Q: What does r2SCAN+SOC give for ordered BaGa$_{1.5}$Al$_{0.5}$ in Fmmm, orthorhombic?
A: The density of states within about 0.4 eV of the Fermi energy is 0.553 states/eV per atom.

Task: estimate the DFT (r2SCAN) result for Pd substituting for Au in Sr2AuZn5 in P21/m (1 in 4).
Answer: density of states within about 0.4 eV of the Fermi energy 0.477 states/eV per atom

Experimentally, Sr2CuFeO3S (P4/nmm) has an ordered moment of 3.42 μB (for Fe, 1.5 K, neutron powder diffraction).
Task: estimate the DFT (PBEsol) result for Sr$_{2}$CuFeO$_{3}$S in P4/nmm, tetragonal.
Answer: density of states within about 0.4 eV of the Fermi energy 0.354 states/eV per atom, spin polarization around the Fermi energy -70.78 % and largest single-site spin moment (m$_{max}$) 3.281 Bohr magnetons

Task: estimate the HISS result for a substitutional Ti impurity at the Ta site (site 1 of 2) in 1T'-TaTe$_{2}$ in C2/m, monoclinic (1 in 9).
Answer: density of states within about 0.4 eV of the Fermi energy 0.304 states/eV per atom

Task: estimate the rev-vdW-DF2 result for Mo2TiWTe8 in P1, triclinic.
Answer: density of states within about 0.4 eV of the Fermi energy 0.471 states/eV per atom

Q: What does DFT (PBEsol) give for a neutral Fe vacancy in YNb2Fe2 in I4/mmm (25-atom cell)?
A: The density of states within about 0.4 eV of the Fermi energy is 0.969 states/eV per atom, the spin polarization around the Fermi energy is -1.02 %, the total magnetic moment per cell is 1.799 Bohr magnetons and the largest single-site spin moment (m$_{max}$) is 2.636 Bohr magnetons.

Q: What does MVS give for a substitutional Mo impurity at the Cr site (13-fold site) in Cr$_{5}$Rh in P4/mmm, tetragonal (1 in 20) (remark: doubtful)?
A: The density of states within about 0.4 eV of the Fermi energy is 0.680 states/eV per atom, the spin polarization around the Fermi energy is 60.01 %, the total magnetic moment per cell is 12.76 Bohr magnetons and the largest single-site spin moment (m$_{max}$) is 3.200 Bohr magnetons.

Task: estimate the DFT (PBEsol) result for CrSi$_{4}$P$_{4}$ in P1, triclinic.
Answer: density of states within about 0.4 eV of the Fermi energy 0.225 states/eV per atom and largest single-site spin moment (m$_{max}$) 1.792 Bohr magnetons

Q: What does mBEEF give for a substitutional In impurity at the Sc site (next to 3 Sb, 2 Sc and 3 Te) in Sc$_{10}$Sb$_{3}$Te$_{3}$ in P-62m, hexagonal (1 in 20)?
A: The density of states within about 0.4 eV of the Fermi energy is 0.739 states/eV per atom.

Q: What does r2SCAN+SOC give for a substitutional Al impurity at the Ta site in TaB$_{2}$ in P-3m1, trigonal (1 in 18)?
A: The density of states within about 0.4 eV of the Fermi energy is 0.305 states/eV per atom.

Q: What does SCAN+rVV10 give for a substitutional Pd impurity at the Pt site in V$_{6}$PtIn in Pm-3, cubic (1 in 4)?
A: The density of states within about 0.4 eV of the Fermi energy is 1.149 states/eV per atom.

Q: What does DFT (r2SCAN) give for a substitutional Zr impurity at the Hf site in HfVCo$_{4}$ in F-43m, cubic (1 in 4)?
A: The density of states within about 0.4 eV of the Fermi energy is 1.013 states/eV per atom, the spin polarization around the Fermi energy is -22.82 % and the largest single-site spin moment (m$_{max}$) is 1.672 Bohr magnetons.

Task: estimate the DFT (r2SCAN) result for a substitutional Sn impurity at the Ge site (site 2 of 3) in LaYRh$_{2}$Ge$_{4}$ in C2/m, monoclinic (1 in 16).
Answer: density of states within about 0.4 eV of the Fermi energy 0.394 states/eV per atom

Task: estimate the DFT (r2SCAN) result for a substitutional N impurity at the O site (3-fold site) in MgRh$_{2}$BiO$_{6}$ in R3, rhombohedral (1 in 24).
Answer: density of states within about 0.4 eV of the Fermi energy 0.250 states/eV per atom

Q: What does DFT (r2SCAN) give for a neutral Ni vacancy (site 1 of 3) in MnFe2CoNi8 in P4/mmm (48-atom cell) (remark: doubtful: the cells may be in different spin or electronic states, so their differences needn't come from the stated change)?
A: The density of states within about 0.4 eV of the Fermi energy is 0.574 states/eV per atom, the spin polarization around the Fermi energy is -49.60 % and the total magnetic moment per cell is 68.43 Bohr magnetons.

Q: What does DFT (r2SCAN) give for Y substituting for Ta (site 3 of 3) in TaSe2 in P-6m2 (25% Y)?
A: The density of states within about 0.4 eV of the Fermi energy is 0.699 states/eV per atom.

Q: What does SOGGA give for a substitutional Ir impurity at the Co site in CoAlSi in F-43m, cubic (1 in 8)?
A: The density of states within about 0.4 eV of the Fermi energy is 0.611 states/eV per atom.

Task: estimate the r2SCAN+SOC result for a neutral Pt vacancy (4-fold site) in Y2Pt3AlSi4 in P-4m2 (30-atom cell).
Answer: density of states within about 0.4 eV of the Fermi energy 0.285 states/eV per atom

Task: estimate the DFT (PBEsol) result for the neutral B interstitial in SrAu$_{4}$Sb in F-43m, cubic (24-atom cell).
Answer: density of states within about 0.4 eV of the Fermi energy 0.291 states/eV per atom

Task: estimate the rev-vdW-DF2+U result for a substitutional Bi impurity at the As site in Co$_{3}$AsO$_{8}$ in R-3m, rhombohedral (1 in 4).
Answer: density of states within about 0.4 eV of the Fermi energy 0.439 states/eV per atom, spin polarization around the Fermi energy 16.36 %, total magnetic moment per cell 25.16 Bohr magnetons and largest single-site spin moment (m$_{max}$) 2.681 Bohr magnetons

Q: What does BEEF-vdW give for a substitutional Ga impurity at the Ge site in Zr$_{3}$RuAl$_{3}$Ge$_{2}$ in P31m, trigonal (1 in 6)?
A: The density of states within about 0.4 eV of the Fermi energy is 0.536 states/eV per atom.

Task: estimate the DFT (r2SCAN) result for MnRuBi$_{4}$ in P2/m, monoclinic.
Answer: density of states within about 0.4 eV of the Fermi energy 0.492 states/eV per atom, spin polarization around the Fermi energy 6.55 % and largest single-site spin moment (m$_{max}$) 3.948 Bohr magnetons

Q: What does DFT (r2SCAN) give for the neutral Ca vacancy (next to 4 Ca and 12 Ni) in Ca$_{3}$LaNi$_{8}$ in R3m, rhombohedral (36-atom cell)?
A: The density of states within about 0.4 eV of the Fermi energy is 0.778 states/eV per atom.

Task: estimate the DFT (PBEsol) result for a substitutional Mo impurity at the Mn site (site 1 of 2) in Mn$_{3}$Ni in I4/mmm, tetragonal (1 in 24) (remark: doubtful).
Answer: density of states within about 0.4 eV of the Fermi energy 1.172 states/eV per atom, spin polarization around the Fermi energy 20.81 %, total magnetic moment per cell 10.93 Bohr magnetons and largest single-site spin moment (m$_{max}$) 1.498 Bohr magnetons